Computed values

MgNi2Y2 (P4/mbm) | DFT (r2SCAN) | calculated band gap E_g: 0.00 eV
KNa2OPS3 (Cm) | hybrid DFT (HSE06) | calculated band gap E_g: 4.26 eV
SmNbO4 (samarium niobate) (C2/c) | hybrid DFT (HSE06) (remark: 4f levels left out) | calculated band gap E_g: 5.25 eV; vs expt.: band gap 4.95 eV (monoclinic fergusonite, powder, UV-vis diffuse reflectance)
As2BaSi (I-42d) | hybrid DFT (HSE06) | calculated band gap E_g: 1.09 eV
GeLi2Se4Zn (Pc) | DFT (r2SCAN) | calculated band gap E_g: 2.30 eV; vs expt.: band gap 1.86 eV (monoclinic)
GaIn2Pt9 (P4/mmm) | DFT (r2SCAN) | calculated band gap E_g: 0.00 eV
La4MgFe (Immm) | DFT (r2SCAN) | calculated band gap E_g: 0.00 eV
Ba2Te3Y (C2/m) | hybrid DFT (HSE06) | calculated band gap E_g: 0.00 eV
Ti2NbRh (P4/mmm) | DFT (r2SCAN) | calculated band gap E_g: 0.00 eV
G-La2Si2O7 (P21/c) | hybrid DFT (HSE06) | calculated band gap E_g: 6.94 eV
HgRb2S4Ti (Fddd) | hybrid DFT (HSE06) | calculated band gap E_g: 3.04 eV
F6Fr2Pa (P-3m1) | hybrid DFT (HSE06) | calculated band gap E_g: 3.07 eV